Q: What does SCAN give for hexagonal GePdPt (space group #186) (remark: doubtful: it includes the strain energy of another functional's geometry)?
A: The ΔH$_f$ is -0.6 eV per atom.

Q: What does MACE-MPA-0 (machine-learned potential) give for Ca3Zn2CdS3Se3 (space group Cm)?
A: The ΔH$_f$ is -1.3 eV per atom.

Q: What does MACE-MPA-0 (machine-learned potential) give for rhombohedral HfP$_2$Sc (space group #166)?
A: The ΔH$_f$ is -1.4 eV per atom.

Task: estimate the PET-OMAD-S (machine-learned potential) result for trigonal CdMgSe$_6$Zn$_4$ (space group #156).
Answer: ΔH$_f$ -0.7 eV per atom

Task: estimate the DFT (LDA) result for trigonal Al$_2$Hf$_6$O (space group #164) (remark: doubtful: it includes the strain energy of another functional's geometry).
Answer: ΔH$_f$ -0.8 eV per atom

Task: estimate the DFT (r2SCAN) result for tetragonal AgCu$_3$Ga$_5$ (space group #119).
Answer: ΔH$_f$ 0.0 eV per atom

Q: What does DFT (r2SCAN) give for orthorhombic Fe$_5$PdPt$_6$ (space group #65)?
A: The ΔH$_f$ is -0.3 eV per atom.

Task: estimate the hybrid DFT (HSE06) result for orthorhombic Cd$_2$HgS$_4$Sn (space group #65) (remark: doubtful: it includes the strain energy of another functional's geometry).
Answer: ΔH$_f$ -0.4 eV per atom

Task: estimate the rSCAN result for SrAgAs (space group P63/mmc) (remark: doubtful: it includes the strain energy of another functional's geometry).
Answer: ΔH$_f$ -0.9 eV per atom

Q: What does BLYP give for tetragonal N$_3$Nb$_4$ (remark: doubtful: it includes the strain energy of another functional's geometry)?
A: The ΔH$_f$ is -1.1 eV per atom.

Q: What does DFT-PBEsol give for tetragonal Al$_2$Ir$_4$MgZn (space group #139)?
A: The ΔH$_f$ is -0.6 eV per atom.

Task: estimate the SevenNet-0 (machine-learned potential) result for tetragonal Mg$_5$S$_4$Te (space group #82).
Answer: ΔH$_f$ -1.3 eV per atom

Task: estimate the SevenNet-0 (machine-learned potential) result for trigonal Pd$_{12}$Sc$_3$Ti (space group #164).
Answer: ΔH$_f$ -0.8 eV per atom

Q: What does PET-OMat-S (machine-learned potential) give for Pd4Ni4Si3Ge (space group I4mm)?
A: The ΔH$_f$ is -0.6 eV per atom.

Task: estimate the PET-OMAD-S (machine-learned potential) result for hexagonal BiTe (bismuth monotelluride) (space group #194).
Answer: ΔH$_f$ -0.1 eV per atom
Experimentally, BiTe (P-3m1) has a formation enthalpy of -34 kJ/mol (298 K, EMF of concentration cells).

Task: estimate the hybrid DFT (HSE06) result for VWO4 (space group Pmn21) (remark: doubtful).
Answer: ΔH$_f$ -2.2 eV per atom

Task: estimate the SevenNet-l3i5 (machine-learned potential) result for monoclinic I$_5$RbZn$_2$ (space group #5).
Answer: ΔH$_f$ -1.0 eV per atom

Task: estimate the DFT-PBEsol result for tetragonal Pt$_3$Sc$_4$Zn (space group #123).
Answer: ΔH$_f$ -1.0 eV per atom

Q: What does RPA@r2SCAN give for cubic BeLi$_2$Si (space group #216)?
A: The ΔH$_f$ is -0.2 eV per atom.

Q: What does mBEEF give for Rb2CuNiCl6 (space group P-3m1) (remark: doubtful: it includes the strain energy of another functional's geometry)?
A: The ΔH$_f$ is -1.4 eV per atom.

Q: What does DFT (r2SCAN) give for monoclinic Br$_{12}$OsS$_2$ (space group #12) (remark: doubtful: it includes the strain energy of another functional's geometry)?
A: The ΔH$_f$ is -0.3 eV per atom.

Task: estimate the DFT (r2SCAN) result for Hf2RePt (space group P4/mmm).
Answer: ΔH$_f$ -0.8 eV per atom

Q: What does RPA@r2SCAN give for rhombohedral BiF$_6$Tl (space group #148)?
A: The ΔH$_f$ is -2.1 eV per atom.

Task: estimate the PET-OMat-S (machine-learned potential) result for PdCu2Ag (space group P4/mmm).
Answer: ΔH$_f$ 0.0 eV per atom